First-principles data

Formula	Symmetry	Theory	Volume per atom [Å³ per atom]	experimental value
copper indium ditelluride (CuInTe<sub>2</sub>)	Pmn2<sub>1</sub>	PBEsol	29.7	CuInTe2 (I-42d): volume = 29.33 Å³/atom (diffraction)
NaPuCO5	P63/mmc	PET-OMat-S (machine-learned potential)	13.6	-